Simulation summary

compound; symmetry; system; experiment; method; remark; result
FeCoMn2; F-43m; (110) surface, t_film = 4.0 Å; -; MEAM (force field); -; surface energy σ 1.81 J m-2
Mo3ReS5Te3; Cm; sheet, 1 layer; -; rev-vdW-DF2; doubtful; E_vac − E_F 4.89 eV
BiSb3Te6; Pm; -; "BiSb3Te6 (alloy, R-3m): shear modulus 20 GPa (ultrasonic pulse-echo); Bi0.5Sb1.5Te3 (alloy, R-3m): Young's modulus 40.1 GPa (polycrystal, mechanically alloyed, spark plasma sintered, nanoindentation), Poisson's ratio 0.28 (polycrystal, melt spun, plasma activated sintered)"; PET-MAD-S 1.6+D3(BJ) (machine-learned potential); -; "polycrystalline shear modulus in the Voigt-Reuss-Hill approximation 16.37 GPa; Hill Young's modulus E_H 41.07 GPa; isotropic Poisson ratio (VRH) 0.254"
ordered Si0.5Ge0.5; P-3m1; neutral silicon vacancy defect (Vac_Si) (next to 3 Ge and 1 Si), biaxial ε_∥ = -1.2% on (0001), 32 atoms/cell; -; DFT-PBEsol; -; "average outward movement of the atoms coordinating the defect site -0.287 angstrom; largest host-atom relaxation distance 0.307 angstrom"
InGaAlAs3; Imm2; -; -; MACE-MPA-0 (machine-learned potential); -; lowest optical phonon frequency at Γ (imaginary shown as negative) 62.62 cm⁻¹
Th4As3PTe4; I-42m; -; -; DFT-PBEsol; -; "S-wave velocity of the polycrystalline material 2.122 km s⁻¹; Debye temperature from elastic constants 237.5 K"
BN; P-6m2; sheet, 2 layers; -; DFT (LDA); -; effective mass of electrons 0.50 mₑ
Ta2WMo2; Fmmm; (010) surface, t_film = 4.6 Å; -; DFT-PBEsol; -; surface energy σ 3.01 J m-2
ScGeBiTe4; R3m; 2D sheet, layer number N = 1; -; DFT (LDA); -; cleavage energy E_cl 0.38 J m-2
GeBiSbTe4; R3m; 2D sheet, thickness of 2 layers; bulk GeBiSbTe4 (trigonal, R-3m): band gap 0.2 eV; DFT-HSE06; -; calculated E_g (direct) 0.893 eV
Al4AsP3; P-43m; -; -; PET-MAD-S 1.6+D3(BJ) (machine-learned potential); -; "aggregate compressional wave velocity V_P 7.118 km s⁻¹; S-wave velocity of the polycrystalline material 4.065 km s⁻¹; Debye temperature from elastic constants 489.1 K"
ordered Sn0.5Si0.5C; P3m1; neutral tin on the silicon site (Sn_Si) (site 1 of 2), 32-atom cell, μ_i = μ_i(pure element); -; RPBE; doubtful: it includes the strain energy of another functional's geometry; defect formation energy 2.27 eV